First-principles data

We ran RS-DDH on a substitutional Cr impurity at the Sn site in tetragonal Sr2SnO4 (P4_2/ncm) (1 in 4) (remark: doubtful) and found that its calculated width of the largest electronic gap close to E_F is 3.443 eV. As measured, undoped Sr2SnO4 (Cmce) has an optical gap of 4.6 eV (roughly, at an unstated temperature, by optical absorption).